Calculated properties

(171)-oriented Ga1 La1 O1 surface [Cmcm] by r2SCAN => surface energy 0.81 J/m²
ordered Mg0.5Hg0.5Se [I-42d], temperature: 300 by Boltzmann equation in PET-MAD, on a structure that the potential relaxed and DFT didn't => mean lattice thermal conductivity at 300 K by the Boltzmann equation in a learned potential 0.74 W/(m K), lattice thermal conductivity in its best direction at 300 K by the Boltzmann equation in a learned potential 0.74 W/(m K), lattice thermal conductivity in its worst direction at 300 K by the Boltzmann equation in a learned potential 0.74 W/(m K), ratio of the best direction's lattice thermal conductivity to the worst's at 300 K by the Boltzmann equation in a learned potential 1.00, mean lattice thermal conductivity with one isotope of each element at 300 K by the Boltzmann equation in a learned potential 0.75 W/(m K), mean width of the phonons, as a share of their frequency, at 300 K by the Boltzmann equation in a learned potential 5.57 %
Ag1 Ga1 Hg1 Se3 [C222_1], temperature: 300 by Boltzmann equation in PET-MAD, on a structure that the potential relaxed and DFT didn't => mean lattice thermal conductivity at 300 K by the Boltzmann equation in a learned potential 0.58 W/(m K), lattice thermal conductivity in its best direction at 300 K by the Boltzmann equation in a learned potential 0.93 W/(m K), mean lattice thermal conductivity with one isotope of each element at 300 K by the Boltzmann equation in a learned potential 0.58 W/(m K), mean width of the phonons, as a share of their frequency, at 300 K by the Boltzmann equation in a learned potential 4.22 %, share of the lattice thermal conductivity that is tunnelling between modes at 300 K by the Boltzmann equation in a learned potential 16.23 %, share of the heat-carrying phonons' scattering that is by four-phonon collisions at 300 K by the Boltzmann equation in a learned potential 25.1 %
Ge3 V5 [I4/mcm] by r2SCAN => net moment 0.00 μB per atom
Ag2MgSiTe4 [Pc] by r2SCAN => bulk modulus 42 GPa
Al2Ti3Si2O13 [P312] by r2SCAN => electronic permittivity 4.02, lowest optical vibration at Γ 120 cm⁻¹, highest vibration at Γ, with the longitudinal shift 1290 cm⁻¹
(101)-oriented Ba1 Ca1 Si1 surface [Pnma] by r2SCAN => ionization potential 2.34 eV
Bi1 Sb1 Sn1 Te1 [R3m] by r2SCAN+rVV10 => shear modulus 24 GPa, Young's modulus 58 GPa
I1 Nb1 O2 [Ama2] by r2SCAN+rVV10 => bulk modulus 46 GPa
Co3 Fe4 Ni1 [Im-3m] by r2SCAN => largest atomic moment 3.09 μB, magnetisation 2.33 T, size of the spin polarisation at Fermi level 67 %, lead of parallel spins over the best other order 175 meV per magnetic atom
Ru3 Sb3 Sn4 [Im-3m] by HSE06 => calculated band gap 0.35 eV
As1 Ni10 O16 Si2 [R-3m] by r2SCAN => energy of formation -1.53 eV per atom
Ba3 Ca12 Cs1 Nb16 O48 [Fm-3] by r2SCAN => net moment 0.00 μB per atom
Au3 Cu3 Nb2 Se8 [P222] by Boltzmann equation in r2SCAN => share of the lattice thermal conductivity that is tunnelling between modes at 300 K by the Boltzmann equation in r2SCAN 7.70 %, mean width of the phonons, as a share of their frequency, at 300 K by the Boltzmann equation in r2SCAN 4.60 %, mean lattice thermal conductivity at 300 K by the Boltzmann equation in r2SCAN 1.05 W/(m K)
Au2 Cu3 [I4/mmm], start: PBEsol by G₀W₀@PBEsol => lifetime of electrons at 2 eV by G0W0 from PBEsol 15.7 fs, inelastic mean free path of electrons at 2 eV by G0W0 from PBEsol 21.1 nm, lifetime of holes at 2 eV by G0W0 from PBEsol 21.0 fs, inelastic mean free path of holes at 2 eV by G0W0 from PBEsol 2.5 nm, inelastic mean free path of electrons at 5 eV by G0W0 from PBEsol 3.4 nm
Sr3V2WO9 [P4/mmm] by r2SCAN => volume 11.9 Å³ per atom
Lu2MgAu2Se5 [P3m1] by HSEsol => electronic permittivity 5.52, lowest optical vibration at Γ 8 cm⁻¹, highest vibration at Γ, with the longitudinal shift 323 cm⁻¹
I1 K3 O2 [P4/mmm] by HSE06 => calculated band gap 2.82 eV
Sr3LuBi3 [Pnma] by r2SCAN+rVV10 => net moment 0.00 μB per atom
Ba1 Cu6 O4 [P2_1/c], temperature: 300 by r2SCAN+U => lattice thermal conductivity in its best direction at 300 K by the Boltzmann equation in r2SCAN+U 0.70 W/(m K), mean lattice thermal conductivity with one isotope of each element at 300 K by the Boltzmann equation in r2SCAN+U 0.65 W/(m K), share of the heat-carrying phonons' scattering that is by four-phonon collisions at 300 K by the Boltzmann equation in r2SCAN+U 23.3 %, free path beyond which half of the heat is carried at 300 K by the Boltzmann equation in r2SCAN+U 5.3 nm, lattice thermal conductivity along a at 300 K by the Boltzmann equation in r2SCAN+U 0.57 W/(m K), lattice thermal conductivity along b at 300 K by the Boltzmann equation in r2SCAN+U 0.67 W/(m K)
Au3TaTe4 [P-43m], temperature: 300 by r2SCAN+rVV10 => lattice thermal conductivity along c at 300 K by the Boltzmann equation in r2SCAN 1.83 W/(m K)
Al1 F5 Mg1 [C2/c] by r2SCAN => shear modulus 51 GPa, Young's modulus 120 GPa
zinc-blende Ge0.5Si0.5 by HSE06 => calculated least direct gap 2.62 eV, calculated band gap with spin-orbit coupling 1.02 eV [experiment: Ge0.5Si0.5 (alloy, amorphous): optical gap 1.45 eV (film, hydrogenated a-Si,Ge:H, about 50 at.% Ge, glow discharge, Tauc plot)]
CuB3SeS3 [Immm], (101) surface by r2SCAN => ionization potential 4.68 eV
InGeTe2 [R-3m] by LDA => energy of formation -0.17 eV per atom
Cr3 Mg2 O8 V1 [R-3m], temperature: 600 by r2SCAN+U => share of the heat-carrying phonons' scattering that is by four-phonon collisions at 600 K by the Boltzmann equation in r2SCAN+U 5.4 %, free path beyond which half of the heat is carried at 600 K by the Boltzmann equation in r2SCAN+U 56.4 nm
O12 Sn5 Ti1 [P-42_1m] by HSE06 => calculated band gap 2.84 eV
C15 LaMg2 [Fd-3m] by PBEsol => volume 27.3 Å³ per atom [experiment: volume 28.14 Å³/atom (diffraction)]
(221)-oriented alpha-PbO2-type MgF2 surface by r2SCAN => surface energy 0.87 J/m²
Ge1 Pb1 Sn2 Te4 [Cm] by r2SCAN+rVV10 => density 6.78 g/cm³, energy above competing phases 18 meV/atom, cohesive energy 3.28 eV/atom
Hf3 O1 Zr1 [Cm] by r2SCAN => ratio of the second-greatest to the greatest of the three principal plasma energies 0.86, share of sunlight that a flat surface absorbs 44 %, transmittance of daylight through a film 10 nm thick 21 %, plasmonic quality −ε1/ε2 at 633 nm 0.00, reflectance at 633 nm 52 %, contrast of the reflectance between polarisations at 633 nm 6 points
(100)-oriented Al1 C8 Si7 surface [F-43m] by r2SCAN => surface energy 2.81 J/m²